LiScTe2 (space group P-3m1, trigonal) / hybrid DFT (HSE06) / mean atomic volume: 26 Å^3/atom
magnesium hexafluorostannate (MgSnF6) (space group P312, trigonal) / r²SCAN+D3(BJ) / calculated Eg: 6.2 eV
Ba2ZnWO6 (space group Fm-3m), +3.6% biaxial strain in the (110) plane / DFT-PBEsol (remark: without LO-TO splitting) / highest-frequency Γ mode without LO–TO splitting: 774 cm^-1; vs measured: unstrained Ba2ZnWO6 (Fm-3m): highest zone-centre phonon = 822 cm⁻¹ (powder, Raman)
ScAl2Si2 (space group P-3m1, trigonal) / hybrid DFT (HSE06) (remark: doubtful: it includes the strain energy of another functional's geometry) / formation enthalpy: -0.3 eV per atom
BaNiAs (space group P-6m2) / DFT (r2SCAN) (remark: without LO-TO splitting) / highest-frequency Γ mode without LO–TO splitting: 222 cm^-1
CuAuZnGeS4 (space group I-4, tetragonal) / DFT (r2SCAN) / calculated Eg: 0.7 eV
In2Ga2Se3Te (space group Cm, monoclinic), under biaxial strain of -1% in the (100) plane / rVV10 / min. optical phonon freq. at Γ (imag. as negative): 40.80 cm^-1
B2PSb (space group R3m), +3% biaxial strain in the (0001) plane / hybrid DFT (HSE06) / calculated minimum direct energy gap: 1.752 eV
BaPt4Ga (space group F-43m, cubic) / r²SCAN+SOC / formation enthalpy: -0.5 eV per atom
NbW2Mo9 (space group Immm), +1.5% biaxial strain in the (010) plane / DFT (r2SCAN) (remark: doubtful) / strain energy: 9.687 meV/atom
Ga6AlSb7 (space group R3m, rhombohedral) / PET-MAD-S 1.6 (machine-learned potential) / min. optical phonon freq. at Γ (imag. as negative): 25.23 cm^-1 / lattice thermal conductivity at room temperature, averaged over x, y and z: 33.44 W/(m·K) / basal-plane (⊥ c) lattice thermal conductivity at room temperature: 35.45 W/(m·K) / lattice thermal conductivity in the c direction at room temperature: 29.42 W/(m·K) / lattice thermal conductivity (κxx + κyy + κzz)/3 at room temperature with one isotope per element: 34.13 W/(m·K)
ScAlSi2O7 (space group C2, monoclinic) / DFT (r2SCAN) / ε(0): 11
NiAs-type SnCu (space group P6_3/mmc, hexagonal), under biaxial strain of +1.2% in the (10-10) plane / DFT (r2SCAN) / length of lattice vector c: 5.073 Å / mass density: 8.048 g/cc / mean nearest-neighbour distance: 2.619 Å / shortest bond length from Sn to its first coordination sphere: 2.702 Å / d_max from Sn to its first coordination shell: 2.706 Å / εzz (z normal to the (10-10) plane): -1.233 %; vs measured: unstrained SnCu (NiAs type, P63/mmc): a = 4.19, c = 5.08 Å
CaIr2SiGe (space group I4mm, tetragonal) / MS1 / formation enthalpy: -0.7 eV per atom
Pt2AgAu (space group P2/m, monoclinic), under biaxial strain of +1% in the (001) plane / DFT (r2SCAN) / min. optical phonon freq. at Γ (imag. as negative): 69.24 cm^-1
Co3NiCu2Sn2 (space group Fmmm, orthorhombic) / DFT-PBEsol / formation enthalpy: 0.0 eV per atom
Zn2SSe (space group P3m1) / DFT-PBEsol / min. optical phonon freq. at Γ (imag. as negative): 59.36 cm^-1 / lattice thermal conductivity at room temperature, averaged over x, y and z: 18.29 W/(m·K) / basal-plane (⊥ c) lattice thermal conductivity at room temperature: 18.71 W/(m·K) / lattice thermal conductivity in the c direction at room temperature: 17.44 W/(m·K) / lattice thermal conductivity (κxx + κyy + κzz)/3 at room temperature with one isotope per element: 19.19 W/(m·K)
TiTaSb (space group I4/mmm, tetragonal) / DFT (r2SCAN) / length of lattice vector a: 4.035 Å / length of lattice vector c: 14.33 Å / mass density: 9.982 g/cc / mean nearest-neighbour distance: 2.813 Å
Ti2HfNi (space group P4/mmm, tetragonal) / DFT (r2SCAN) / mean density of states in a window of roughly ±0.2 eV centred on EF: 0.988 states/eV per atom / mean Fermi speed: 2.539 10⁵ m/s / Drude ħω_p (rms average over x, y and z): 3.568 eV / unscreened plasma energy in the basal plane: 3.751 eV / Drude plasma energy ħω_p along the c axis: 3.172 eV / mean ρ0 × λ over crystal directions: 12.14 10⁻¹⁶ Ω m²
CuAuSn (space group I4/mmm, tetragonal), +4.5% [110] uniaxial strain, lateral dimensions fixed / MACE-MPA-0 (machine-learned potential) / strain energy: 10.46 meV/atom / longitudinal stress in uniaxial tension (+) or compression (−): 3.629 GPa
LaZrCo2Si2 (space group P-3m1, trigonal) / DFT (r2SCAN) (remark: without LO-TO splitting) / highest-frequency Γ mode without LO–TO splitting: 315 cm^-1
LaY3Sb2Se2 (space group Pm, monoclinic) / vdW-DF-cx / calculated Eg: 0.0 eV
ScInN2 (space group R3m, rhombohedral) / DFT-PBEsol / conduction-band effective mass: 0.20 m_0
FrBrCl (space group C2/m) / DFT-PBEsol / calculated minimum direct energy gap: 2.542 eV
YScAg4 (space group C2/m, monoclinic), under biaxial strain of +1.5% in the (010) plane / DFT (r2SCAN) / mean density of states in a window of roughly ±0.2 eV centred on EF: 0.391 states/eV per atom / strain energy: 3.099 meV/atom / mean in-plane stress σ∥ (positive = tensile): 1.665 GPa
SnZr2S3Se3 (space group P3m1, trigonal) / MACE-MPA-0+D3(BJ) (machine-learned potential) / C44: 9.41 GPa / Poisson's ratio (Voigt–Reuss–Hill average): 0.254
Na3AlGa2O6 (space group C2/m) / DFT (LDA) (remark: doubtful: it includes the strain energy of another functional's geometry) / formation enthalpy: -2.4 eV per atom
Mn2NiPt9 (space group P-3m1, trigonal) / MACE-MPA-0 (machine-learned potential) / formation enthalpy: -0.3 eV per atom
Na5Al2 (space group R-3m, rhombohedral) / DFT (LDA) / formation enthalpy: 0.1 eV per atom
Ti3VC2N2 (space group P4mm, tetragonal) / optB86b-vdW / mean atomic volume: 10 Å^3/atom
AuInSn (space group F-43m, cubic) / PET-OMAD-S (machine-learned potential) / mean atomic volume: 24 Å^3/atom
Pb4ZnS5 (space group I-4m2, tetragonal) / PBEsol+U / mean atomic volume: 31 Å^3/atom